| Formula | Space group | Functional | Remark | Formation energy [eV per atom] | expt. |
|---|---|---|---|---|---|
| Mg1 Ta1 Ti2 | Cmmm | DFT (PBEsol) | - | 0.08 | - |
| As4 Ca1 In2 Sr2 | C2/m | r2SCAN+D3(BJ) | - | -1.02 | - |
| Al3 Ga1 N2 Sb2 | Cmm2 | DFT (LDA) | - | -0.47 | - |
| B2 PdCu | Pm-3m | hybrid DFT (HSE06) | - | -0.22 | formation enthalpy -25.3 kJ/mol, or -0.131 eV/atom |
| SrAuIn2Ge | I4mm | MS2 | doubtful: it includes the strain energy of another functional's geometry | -0.50 | - |
| Cd3 S4 Se1 Zn2 | Cm | optPBE-vdW | - | -0.77 | - |
| Hf1 N4 Ta3 | Pmmm | DFT (PBEsol) | - | -1.30 | - |
| Al2 Bi1 Sb1 Ti8 | P1̄ | hybrid DFT (HSE06) | - | -0.32 | - |
| AuInSn | R-3m | hybrid DFT (HSE06) | - | -0.18 | - |
| AgMnAlTe3 | P1 | DFT (PBEsol) | - | -0.16 | - |
| HfAsBi | P4/nmm | hybrid DFT (HSE06) | - | -0.30 | - |
| Ca1 Se2 Y1 | P4/mmm | PET-OMAD-S (machine-learned potential) | - | -1.93 | - |
| Au2 Ba1 Y1 | P4/mmm | LAK | - | -0.81 | - |
| Ba2 Ge1 Te4 | P2₁/m | hybrid DFT (HSE06) | - | -1.21 | - |
| YScO3 | Pnma | SCAN+rVV10 | - | -3.99 | - |
| Ga2 Hf1 Ir4 Zr1 | Cmmm | DFT (r2SCAN) | - | -0.86 | - |
| Cu5Al3 | Cmmm | DFT (r2SCAN) | - | -0.22 | - |
| F6 N1 O2 V1 | Cmmm | optPBE-vdW | - | -1.97 | - |
| Ag2 Ge1 Mo1 N4 | I4̄ | DFT (r2SCAN) | doubtful: two programs disagree under PBEsol | 0.08 | - |
| Ge2 Ir1 Pt1 | Pmc2₁ | SevenNet-l3i5 (machine-learned potential) | - | -0.41 | - |
| Hf1 Rh1 | Cmcm | DFT (PBEsol) | - | -0.83 | Hf1 Rh1 (phase not stated): formation enthalpy -191.6 kJ/mol (standard enthalpy, calorimetry at 1400 K, high-temperature mixing calorimetry) |
| As1 Ir1 Te1 | P2₁3 | DFT (LDA) | doubtful: it includes the strain energy of another functional's geometry | -0.45 | - |
| Cd2 Hg2 Se3 Te1 | P4̄m2 | WC | - | -0.37 | - |
| Zn3InO4 | I-42m | DFT (r2SCAN) | - | -1.48 | - |
| Pt1 Zr3 | Pm3̄n | SevenNet-0 (machine-learned potential) | - | -0.49 | - |
| Al1 O6 Sr2 V1 | Fm3̄m | DFT (LDA) | doubtful: it includes the strain energy of another functional's geometry | -3.23 | - |
| Ir1 Ni3 Zr2 | R3̄m | DFT (LDA) | - | -0.59 | - |
| Sr3CaSb8 | Cm | hybrid DFT (HSE06) | - | -0.74 | - |
| Ag1 Cu1 | P4/nmm | hybrid DFT (HSE06) | doubtful: it includes the strain energy of another functional's geometry | 0.07 | - |
| B2 C2 Ca1 | Pnnm | DFT (LDA) | doubtful: it includes the strain energy of another functional's geometry | -0.25 | - |
| Al4 C2 Mn1 V3 Y2 | Fmmm | DFT (PBEsol) | not the ground state | -0.35 | - |
| Rb2AlF6 | P-3m1 | SevenNet-l3i5 (machine-learned potential) | - | -2.92 | - |